{"compound": "V3B4", "space_group": "P42/nmc", "method": "r²SCAN", "ρ(300 K) [micro-ohm cm]": 14.0}
{"compound": "Rb3Ba4AgHf2Zr2Nb4O24", "space_group": "Cmm2", "method": "r²SCAN", "average volume per atom [A^3/atom]": 13.9}
{"compound": "AlSb", "method": "r²SCAN+rVV10", "incompressibility [GPa]": 57, "experiment": "bulk modulus = 58.2 GPa"}
{"compound": "LiB12", "space_group": "No. 121", "system": "spin-orbit: if heavy", "method": "anisotropic Eliashberg theory in r²SCAN", "T_c (anisotropic Eliashberg, r2SCAN, any SOC correction included) [K]": 53.7}